Simulation summary

Formula & Symmetry & Case & Method & Remark & Result & experiment \\
\hline
cubic elemental silicon & Ia-3 & substitutional Nb dopant, 1 in 64 & HSE06 & doubtful: the k-mesh, or the interpolation on it, may be too coarse & calculated largest gap near E_F 0.302 eV & undoped Si (BC8, Ia-3): band gap 0.03 eV (direct) \\
orthorhombic AlFeMgO4 & Imma & neutral Mg vacancy, 28-atom cell & GW (G0W0@r2SCAN) & - & calculated largest gap near E_F 1.460 eV; calculated E_LUMO − E_HOMO 1.341 eV & - \\
monoclinic Ag2SiS3 & P21/c & Se substituting for S (site 3 of 3), 1 in 12 & r2SCAN & - & calculated largest gap near E_F 1.770 eV; calculated E_LUMO − E_HOMO 1.770 eV & - \\
α-copper(II) orthovanadate & - & Ta substituting for vanadium, 1 in 4 & GW (G0W0@r2SCAN) & - & calculated largest gap near E_F 2.652 eV; calculated E_LUMO − E_HOMO 2.652 eV & undoped Cu3V2O8 (P-1): band gap 2.18 eV (powder, diffuse reflectance) \\
monoclinic lutetium orthotantalate & P21/c & neutral Lu vacancy, 48-atom cell & r2SCAN+rVV10 & - & calculated largest gap near E_F 3.013 eV; calculated E_LUMO − E_HOMO 0.730 eV & - \\
Ni3Se4O10Cl2 & C2/m & - & DSH & not the ground state & calculated largest gap near E_F 6.018 eV; calculated E_LUMO − E_HOMO 6.018 eV; maximum site-projected spin moment 1.851 Bohr magnetons & - \\
Li2PbGeCl6 & R3 & - & LDA & - & calculated largest gap near E_F 3.592 eV; calculated E_LUMO − E_HOMO 3.592 eV & - \\
akimotoite (magnesium metasilicate) & R-3 & Ag substituting for Si, 1 in 8 & PBEsol & - & calculated largest gap near E_F 3.774 eV; calculated E_LUMO − E_HOMO 0.000 eV & undoped MgSiO3 (enstatite, Pbca): band gap 8.8 eV (300 K, normal-incidence specular reflectance) \\
vacancy-ordered double perovskite rubidium hexachlorozirconate & Fm-3m & - & RS-DDH & - & calculated largest gap near E_F 6.457 eV; calculated E_LUMO − E_HOMO 6.457 eV & - \\
LiSr3TaO6 & R-3c & neutral Sr vacancy, 44-atom cell & HSE06 & - & calculated largest gap near E_F 4.750 eV; calculated E_LUMO − E_HOMO 0.413 eV; net spin magnetisation per cell 2 Bohr magnetons; maximum site-projected spin moment 0.444 Bohr magnetons & - \\
rhombohedral TiBi2CaO6 & R3 & Sn substituting for Bi (3-fold site), 1 in 6 & PBEsol & - & calculated largest gap near E_F 1.151 eV; calculated E_LUMO − E_HOMO 0.228 eV & - \\
hexagonal yttrium selenide fluoride & P-6m2 & - & HSE06 & - & calculated largest gap near E_F 2.319 eV; calculated E_LUMO − E_HOMO 2.319 eV & - \\
hexagonal MoMgN2 & P63/mmc & Hf substituting for Mg, 1 in 8 & SOGGA11 & - & calculated largest gap near E_F 0.460 eV; calculated E_LUMO − E_HOMO 0.000 eV & - \\
Ruddlesden–Popper Ti2Sr3O7 & - & Mg substituting for Ti, 1 in 8 & B3PW91 & - & calculated largest gap near E_F 2.139 eV; net spin magnetisation per cell 2 Bohr magnetons; maximum site-projected spin moment 0.395 Bohr magnetons & undoped Ti2Sr3O7 (layered perovskite, I4/mmm): band gap 3.2 eV \\
monoclinic In7P6As & Cm & Sb substituting for P (site 6 of 6), 16.7% Sb & r2SCAN+SOC & - & calculated largest gap near E_F 0.339 eV; calculated E_LUMO − E_HOMO 0.339 eV & - \\
monoclinic ordered W0.25Mo0.75Se1.25Te0.75 & Pm & - & r2SCAN50 & - & calculated largest gap near E_F 3.248 eV; calculated E_LUMO − E_HOMO 3.248 eV & - \\
orthorhombic BeB2C2 & Pmmn & Hg substituting for B (site 3 of 3), 1 in 16 & PBEsol & - & calculated largest gap near E_F 0.304 eV; calculated E_LUMO − E_HOMO 0.000 eV & - \\
trigonal ordered Cs0.5Rb0.5CdP & P-3m1 & - & HSE06 & - & calculated largest gap near E_F 0.991 eV; calculated E_LUMO − E_HOMO 0.991 eV & - \\
hexagonal gallium monoselenide & P-6m2 & - & HSE06+D3(BJ) & - & calculated largest gap near E_F 1.848 eV; calculated E_LUMO − E_HOMO 1.848 eV & band gap 2.1 eV (layered bulk, photoluminescence) \\
rhombohedral RhNaS2 & R-3m & neutral antisite Rh on the S sublattice, 28-atom cell & AM05 & - & calculated largest gap near E_F 0.703 eV; calculated E_LUMO − E_HOMO 0.000 eV & - \\
alpha-quartz SiO2 & P3221 & Nb substituting for Si, 1 in 9 & HSE06 & - & calculated largest gap near E_F 3.797 eV; calculated E_LUMO − E_HOMO 2.812 eV; net spin magnetisation per cell 1 Bohr magnetons & SiO2 (P3221): optical gap 8.5 eV (the onset of absorption, not the exciton's peak, at 80 K, by optical absorption, on a single crystal) \\
zinc-blende cadmium(II) telluride & - & Si substituting for Te, 6.25% Si & r2SCAN & - & calculated largest gap near E_F 0.980 eV; calculated E_LUMO − E_HOMO 0.000 eV & undoped CdTe (sphalerite, F-43m): band gap 1.5 eV (at Γ) \\
monoclinic KH3O2 & P21/c & neutral O vacancy (3-fold site), 24-atom cell & PBEsol & - & calculated largest gap near E_F 4.284 eV; calculated E_LUMO − E_HOMO 4.284 eV & - \\
tetragonal ordered Mg0.25Cd0.25Zn0.5Se & I-42m & P substituting for Se, 1 in 16 & r2SCAN & - & calculated largest gap near E_F 1.736 eV; calculated E_LUMO − E_HOMO 0.000 eV & - \\